Crystal, Space group, experiment, Method, V/N [Å³/atom]
Sr4Mg3Ga2, C2/m, -, r2SCAN meta-GGA, 33
CCoSi2WY2, No. 8, -, r2SCAN meta-GGA, 17
Pd8Sn2Bi, Immm, -, r2SCAN meta-GGA, 17
Fe3Al3Si2, P-1, -, r2SCAN meta-GGA, 12
Ag2CuIn, No. 119, -, r2SCAN meta-GGA, 17
Ti2MoSi6, C222, -, r2SCAN meta-GGA, 14
FeNi6Rh2, No. 12, -, r2SCAN meta-GGA, 12
cobalt niobate, No. 12, CoNb2O6 (Pbcn): volume 11.32 Å³/atom (diffraction), r2SCAN+U, 12
Er6Mn23, No. 225, -, r2SCAN meta-GGA, 17
AgGeNa3, No. 63, -, r2SCAN meta-GGA, 23
I2Mg2Te, No. 166, -, r2SCAN+rVV10, 31
Ag4CaMgZn2, No. 166, -, r2SCAN meta-GGA, 19
K4O12Pu3Tl, No. 69, -, r2SCAN meta-GGA, 17
Ce4CBr2Cl3, C2/m, -, r2SCAN+U, 28
Ba6PtSr3, No. 63, -, r2SCAN meta-GGA, 58
In2La3Y, No. 26, -, r2SCAN meta-GGA, 32
AuPt3Th4, No. 44, -, r2SCAN meta-GGA, 25
La3O8PuRb4, No. 166, -, r2SCAN meta-GGA, 19
CuNi2Te3, P21/m, -, r2SCAN+rVV10, 21
K2TlVO4, Pmmn, -, r2SCAN meta-GGA, 18
AuGa3Ge2Mg3, No. 189, -, r2SCAN meta-GGA, 18
Br8NaPu3, No. 166, -, r2SCAN+rVV10, 33
AuBa6PdPt, No. 163, -, r2SCAN meta-GGA, 46
Co2KO4, No. 59, -, r2SCAN+U, 12
AgIn6Bi2, P21/c, -, r2SCAN+rVV10, 26
InSc8Zr4, No. 12, -, r2SCAN meta-GGA, 24
In2Ni3S2, No. 166, -, r2SCAN meta-GGA, 16
GePtSiY, No. 63, -, r2SCAN meta-GGA, 19
Cu3Te2Se, Imm2, -, r2SCAN meta-GGA, 23
BaPt2In2, I4/mmm, -, r2SCAN meta-GGA, 24
CaNpO6Sr2, No. 14, -, r2SCAN+U, 15
K2Na3At5, C2/m, -, r2SCAN+rVV10, 41